Simulation summary

When KIrF5 (space group C2/c, monoclinic) is calculated with r²SCAN, the volume is 15.3 Å³ per atom.

When ordered TiSe0.6S1.4 (space group Cm, monoclinic) is calculated with r²SCAN+rVV10, the volume is 20.2 Å³ per atom.

When ScMn6GaGe5 (space group P-6m2, hexagonal) is calculated with r²SCAN, the volume is 14.3 Å³ per atom.

When Cs2As3 (space group Fmmm) is calculated with HSEsol, the volume is 38.8 Å³ per atom.

We ran r²SCAN+U on Mn4NCl5 (space group I-4, tetragonal) and found that its volume is 25.8 Å³ per atom.

When ordered Ga0.5Al0.5Cl2 (space group Pnna, orthorhombic) is calculated with r²SCAN+rVV10, the volume is 26.2 Å³ per atom.

We ran r²SCAN on monoclinic KCrF3 and found that its volume is 14.5 Å³ per atom. In the lab, it shows a volume of 14.55 Å³/atom (diffraction).

When NdAsS (space group Pnma, orthorhombic) is calculated with GGA-PBE, the volume is 22.9 Å³ per atom.

When K2Pt (space group I4/mcm, tetragonal) is calculated with r²SCAN+rVV10, the volume is 31.0 Å³ per atom.

When RbCuCd3S4 (space group I-4m2, tetragonal) is calculated with r²SCAN, the volume is 25.1 Å³ per atom.

We ran r²SCAN+rVV10 on NbBr3F6 (space group C2, monoclinic) and found that its volume is 19.9 Å³ per atom.

When Y2Ge2O7 (space group C2/m, monoclinic) is calculated with r²SCAN, the volume is 14.1 Å³ per atom. In the lab, Y2Ge2O7 (P43212) shows a volume of 13.01 Å³/atom (295 K, diffraction).

When Cs2HfAl2As4 (space group P42/mcm, tetragonal) is calculated with r²SCAN+rVV10, the volume is 29.7 Å³ per atom.

When Gd6FeBi2 (space group P-62m) is calculated with r²SCAN, the volume is 29.1 Å³ per atom. In the lab, it shows a volume of 28.44 Å³/atom (120 K, diffraction).

When Ac3Bi2As (space group P-3m1, trigonal) is calculated with r²SCAN, the volume is 38.4 Å³ per atom.

When Na2Au6Zn11 (space group R-3m) is calculated with r²SCAN, the volume is 16.8 Å³ per atom.